Computed values

* A15 V3Ir: CHGNet 0.3.0 (machine-learned potential) (remark: without LO-TO splitting) highest-frequency Γ mode without LO–TO splitting 161 cm-1
* rock-salt LaS: DFT (PBE) mean atomic volume 25.6 Å³/atom; vs expt.: volume = 25.08 Å³/atom (diffraction)
* Pd2Si (Fm-3m): MACE-MPA-0 (machine-learned potential) (remark: without LO-TO splitting) highest-frequency Γ mode without LO–TO splitting 293 cm-1
* zinc-blende GaAs, +4.5% (001) biaxial strain, out-of-plane dimension fixed: LAK (remark: doubtful: the gap is so narrow that the bands may be crossed or inverted) computed lowest direct bandgap 0.142 eV; vs expt.: unstrained GaAs (sphalerite, F-43m): band gap = 1.43 eV (at Γ)